First-principles data

## SbNS2F6 in C2/m
r²SCAN+D4 results
volume: 16.4 Å³ per atom

## Ti2W3SiC4 in P63/mmc, no spin
DFT-PBE results
volume: 11.2 Å³ per atom

## Ba₃Fe₂O₇ in I4/mmm, No. 139
r²SCAN+U results
formation energy from the elements: -2.32 eV/atom

## Ba₅In₄Te₄S₇ in Imm2, No. 44
DFT-HSE06 results
calculated minimum vertical gap between the valence and conduction bands: 2.05 eV
experiment: band gap 2.13 eV (optical absorption edge)

## K₂Fe₄UO₁₀ in R3, No. 146
r²SCAN+U results
formation energy from the elements: -2.12 eV/atom

## KCoO₂ in I4̄2d, No. 122
DFT-HSE06 results
E_g^HSE06: 2.77 eV

## K₂NaSb in P6₃/mmc, No. 194
HSEsol results
volume: 36.5 Å³ per atom

## EuZnSn in P6₃/mmc, No. 194
DFT-r2SCAN results
volume: 26.2 Å³ per atom